First-principles data

According to DFT-PBE, Al2 Co6 Y3 [Im-3m] has a V/N of 16.0 Å^3/atom.
At the DFT-PBE level, cubic Laves phase HfCo2 (+1% [001] uniaxial strain) (remark: doubtful) shows a net magnetization of 0.43 Bohr magnetons per atom.
At the PBE+U level, ScMnO3 [P63cm] shows a V/N of 11.4 Å^3/atom.
At the DFT-PBEsol level, C3 Ge1 Si3 Sn1 [C2] (+4.5% isotropic strain within the (001) plane) (remark: doubtful: the gap is so narrow that the bands may be inverted) shows a directionally averaged hole effective mass (harmonic mean) of 0.493 m_e.
According to PW91, α-quartz SiO2 [P3221] has a computed smallest direct gap of 6.057 eV. When SiO2 (P42/mnm) is measured, the optical gap is 8.75 eV (single crystal, 290 K, optical absorption threshold).
According to DFT-r2SCAN, Al2 Co1 Ru1 [P4/mmm] has a V/N of 12.3 Å^3/atom.
According to DFT-PBE, Mg1 O1 (remark: without LO-TO splitting) has a maximum zone-center phonon frequency (no LO-TO splitting) of 373 1/cm. In experiments on it, the highest zone-centre phonon is 396.5 cm⁻¹ (rocksalt, single crystal, 295 K, infrared reflectance).
At the HSE06@PBE level, Ge1 O8 Si3 [C2] (-2% isotropic strain within the (001) plane) shows a computed smallest direct gap of 6.581 eV.
According to WC, Al5 Nb1 [P6322] has a V/N of 16.1 Å^3/atom.
According to DFT-PBE, Cs1 Mn2 P2 [I4/mmm] (-1.5% isotropic strain within the (110) plane) has a lattice constant a of 3.797 Å, a cell length c of 14.57 Å, a crystal density of 4.817 g cm⁻³, an average distance from each atom to its closest neighbor of 2.531 Å, a shortest Mn–neighbor distance in the first coordination shell of 2.268 Å and a longest Mn–X distance (X = first-shell neighbor) of 2.268 Å. In the lab, unstrained Cs1 Mn2 P2 (I4/mmm) shows a = 4.074, c = 14.12 Å (10 K, X-ray powder diffraction).
According to HSE06@PBE, B4 Ba1 Li8 O12 Sr1 [Cmmm] has a computed bandgap of 5.73 eV.
According to DFT-r2SCAN, CsBaVO3 [Cmce] has a highest spin moment of any atom of 1.700 Bohr magnetons.
At the DFT-PBEsol level, LaTaO4 [P-4m2] shows a directionally averaged hole effective mass (harmonic mean) of 3.525 m_e.
According to DFT (LDA), a two-dimensional (2D) nanosheet of Bi1 Sb1 Se3 (isotropic in-plane strain of +2.4%) has an electron effective mass of 0.10 m_e.
At the DFT (LDA) level, C6 Ge1 Si7 [R3m] (1 GPa) shows a V/N of 11.6 Å^3/atom.
According to DFT (LDA), Cu6 Ge1 Zn1 [P-6m2] (+2% [0001] uniaxial strain) has an electronic DOS in a window of about ±0.2 eV centered on the Fermi energy of 0.299 states/eV per atom.